First-principles data

- MgAl2Te4 (#5): HSE cell volume per atom 32.7 Å³/atom
- Co6Ni3Cu (Amm2): EAM (force field) cell volume per atom 11.1 Å³/atom
- NbNi (#123): BEEF-vdW cell volume per atom 14.4 Å³/atom
- Sc5Ag4Zn (#123): r²SCAN cell volume per atom 19.6 Å³/atom
- TiPdIn (#189): HSE cell volume per atom 17.2 Å³/atom
- IrGaAl4 (#141): GGA-PBEsol cell volume per atom 17.4 Å³/atom
- SmAgPb (#36): MACE-MPA-0 (machine-learned potential) cell volume per atom 25.9 Å³/atom
- Na3CoO2 (#136): GGA-PBEsol cell volume per atom 16.6 Å³/atom
- Hf3Ti3Mo2N8 (P2/m): SOGGA cell volume per atom 10.2 Å³/atom
- lithium hexafluorotitanate (Li2TiF6) (#162): DFT-LDA cell volume per atom 9.6 Å³/atom [expt.: Li2TiF6 (P42/mnm): volume = 10.64 Å³/atom (diffraction)]
- Cu3Sn (#194): GGA-PBEsol cell volume per atom 13.9 Å³/atom [expt.: Cu3Sn (Cmcm): volume = 14.29 Å³/atom (293 K, diffraction)]
- LiAgHgBr4 (#82): SCAN+rVV10 cell volume per atom 29.1 Å³/atom